Simulation summary

Q: What does rMS-RPBEl give for TaHf2Si6 (space group C222)?
A: The calculated band gap is 0.00 eV.

Q: What does DFT-LDA give for Pd5SnP (space group P4/mmm)?
A: The calculated band gap is 0.00 eV.

Task: estimate the HSE result for Ba2ZrPdO6 (space group Fm-3m).
Answer: calculated band gap 2.80 eV

Task: estimate the HSE result for ordered In0.25Ga0.25Al0.5N (space group C2/m) (at 12 gigapascals).
Answer: calculated band gap 3.81 eV

Task: estimate the HSE result for Mg2ZnTe3 (space group Cmc21).
Answer: calculated band gap 3.03 eV

Q: What does HSE give for CoCN2 (cobalt carbodiimide) (space group P63/mmc) (under biaxial strain of -2% in the (0001) plane)?
A: The calculated band gap is 0.00 eV.

Task: estimate the revM11 result for Ag2HgBr2I2 (space group P1) (+1.5% biaxial strain in the (010) plane, other dimensions held).
Answer: calculated band gap 6.71 eV

Task: estimate the HSEsol result for Sn2CGe (space group P63mc) (-3.6% biaxial strain in the (10-10) plane).
Answer: calculated band gap 0.00 eV

Task: estimate the TASK result for CdBeSSe (space group P-4m2).
Answer: calculated band gap 3.17 eV

Q: What does r²SCAN give for Sr2ScTaO6 (space group P4/mmm) (on the lattice of Ba2ScTaO6)?
A: The calculated band gap is 3.46 eV.

Task: estimate the r2SCAN+D3(BJ) result for Zn4BeSeTe4 (space group Imm2) (under biaxial strain of +1.5% in the (100) plane).
Answer: calculated band gap 1.74 eV

Task: estimate the WC result for Ga3AlGeSb2Te (space group Cm).
Answer: calculated band gap 0.21 eV

Task: estimate the HSE result for InAg2 (space group C2/m) (lattice parameters set to Mg2In values).
Answer: calculated band gap 0.00 eV

Task: estimate the PBE0 result for ordered Mg0.2Zn0.8Se0.8Te0.2 (space group Imm2) (lattice parameters set to CdZn4Se4Te values).
Answer: calculated band gap 2.64 eV

In the lab, Be3N2 (Ia-3) shows a band gap of 3.8 eV (film, ellipsometry).
Task: estimate the RS-DDH result for Be3N2 (space group P63/mmc) (+2.4% biaxial strain in the (0001) plane).
Answer: calculated band gap 5.28 eV

Task: estimate the HISS+SOC result for PdLaCa (space group I4mm).
Answer: calculated band gap 0.00 eV

Q: What does B3PW91 give for AlCdAsSe (space group R3m) (-3% biaxial (0001) strain at constant perpendicular cell length)?
A: The calculated band gap is 2.44 eV.

Q: What does r²SCAN give for Rb4I3BrF4 (space group Amm2)?
A: The calculated band gap is 1.88 eV.

Task: estimate the HSE result for GaIr2Mn (space group P4/mmm).
Answer: calculated band gap 0.00 eV

In experiments on GaN (P63mc), the band gap is 3.44 eV (direct).
Q: What does WC give for GaN (space group P63/mmc)?
A: The calculated band gap is 1.18 eV.

Task: estimate the HSEsol+SOC result for Ga2Ag3Ca (space group Cmmm).
Answer: calculated band gap 0.00 eV

Task: estimate the HISS result for RuNi3Zn2Ca4 (space group Cm).
Answer: calculated band gap 0.00 eV

Q: What does r2SCAN+rVV10 give for Al2Ag2Mg (space group C2/m) (at 3 gigapascals)?
A: The calculated band gap is 0.00 eV.

Q: What does HSE give for ordered Mg0.6Zn0.4O (space group I4/mmm) ([001]–[100] shear strain: +3.6%)?
A: The calculated band gap is 4.00 eV.

In the lab, YScO3 (amorphous) shows a band gap of 6.0 eV (film).
Task: estimate the HSE result for YScO3 (yttrium scandate) (space group R3c).
Answer: calculated band gap 6.26 eV

Q: What does mBEEF give for Al4PtCuTa4 (space group Amm2)?
A: The calculated band gap is 0.00 eV.

Task: estimate the HSE result for RhMoTiTa (space group P4mm).
Answer: calculated band gap 0.00 eV

Q: What does SCAN give for Si3CSn2 (space group Imm2) (under biaxial strain of +0.75% in the (100) plane)?
A: The calculated band gap is 0.00 eV.

In experiments on SrTiO3 (perovskite), the band gap is 3.2 eV (approximate value).
Q: What does r²SCAN give for SrTiO3 (STO) (space group R-3)?
A: The calculated band gap is 4.13 eV.

Q: What does HSE give for Mg3ZnO4 (space group P3m1) (+2% uniaxial strain along [0001], other dimensions held)?
A: The calculated band gap is 3.64 eV.

Q: What does rMS-RPBEl give for LuAcNa2Te4 (space group P2/m)?
A: The calculated band gap is 1.71 eV.

In the lab, unstrained C (graphite, P63/mmc) shows a band gap of 0.0 eV (0 K).
Q: What does vdW-DF3-opt1 give for graphite (carbon) (space group P63/mmc) (ε_[1-100] = +1%, uniaxial)?
A: The calculated band gap is 0.00 eV.